Benchmark for RbReO4 (I41/a)

Lattice constant a. Calculations give 5.889 Å with DFT (r2SCAN), 5.965 Å with hybrid DFT (HSE06) and 5.997 Å with DFT (PBE). Measurements give 5.803 Å (scheelite), 5.805 Å (scheelite type), 5.833 Å (powder XRD) and 5.815 Å (H0_4).

Bulk modulus. Calculations give 27 GPa with r²SCAN+rVV10 and 22 GPa with DFT (r2SCAN). Measurements give 19.5 GPa (synchrotron powder XRD in a diamond-anvil cell).